Calculated properties

Q: What does r2SCAN give for Hg5SeTe4 in I4/mmm?
A: The V/N is 28 A^3/atom.

Task: estimate the PBEsol result for tetragonal Si3C in P-4m2.
Answer: V/N 15 A^3/atom

Q: What does PBE+D3(BJ) give for MgGeO3 in P4mm?
A: The V/N is 11 A^3/atom.
As measured, MgGeO3 (C2/c) has a volume of 10.88 Å³/atom (293 K, diffraction).

Q: What does r2SCAN+rVV10 give for rhombohedral sodium tantalum niobium oxide Na2TaNbO6 in R-3?
A: The V/N is 12 A^3/atom.

Q: What does vdW-DF-C09 give for In2SeS in P-6m2 (+2% biaxial strain in the (0001) plane)?
A: The V/N is 28 A^3/atom.

Q: What does GFN1-xTB (tight binding) give for HfGeSi4N8 in Pm?
A: The V/N is 12 A^3/atom.

Q: What does PBEsol give for Ga2InNSb2 in P3m1?
A: The V/N is 24 A^3/atom.

Task: estimate the PET-MAD-S 1.6 (machine-learned potential) result for rhombohedral Mo-Cu compound MoCu5 in R-3c ((0001) plane strained biaxially by -1.5%).
Answer: V/N 12 A^3/atom

Task: estimate the LDA result for AlBAs2 in P-6m2.
Answer: V/N 21 A^3/atom

Q: What does PET-OMat-S (machine-learned potential) give for orthorhombic Co-Pd-Ni compound CoPd2Ni3 in Amm2?
A: The V/N is 12 A^3/atom.

Q: What does r2SCAN give for hexagonal zinc telluride ZnTe in P6422 ((0001) plane strained biaxially by +0.75%)?
A: The V/N is 26 A^3/atom.
In the lab, unstrained ZnTe (F-43m) shows a volume of 28.22 Å³/atom (diffraction).

Q: What does PBE give for orthorhombic bismuth titanium iron oxide Bi2TiFeO6 in Amm2 ((001) plane strained biaxially by -1.5%)?
A: The V/N is 15 A^3/atom.